First-principles data

At the r2SCAN+D3(BJ)-ATM level, the (110) face of antifluorite Rb2Se (23.0-Å-thick slab) shows an ionization potential of 3.49 eV.
At the PBEsol level, hexagonal WO3 (space group P6/mmm, #191) shows a lattice constant a of 7.389 Å, a lattice constant c of 3.800 Å, a density of 6.428 g/cm³, a mean distance to the nearest neighbour of 1.901 Å and a mean distance from W to its 6 nearest neighbours of 1.901 Å. Experimentally, it has a = 7.298, c = 3.899 Å (powder, diffraction). Experimentally, WO3 (P21/c) has a density of 7.16 g/cm³ (crystalline, approximate).
At the PBE level, the (100) face of In2GaSb3 (space group I-4m2, #119) (6.9-Å-thick slab) shows a surface energy of 0.40 J/m².
According to PBE, wurtzite MgTe (space group P63mc) has a volume of 34.5 Å³ per atom. In experiments on MgTe (P63mc), the volume is 32.42 Å³/atom (diffraction).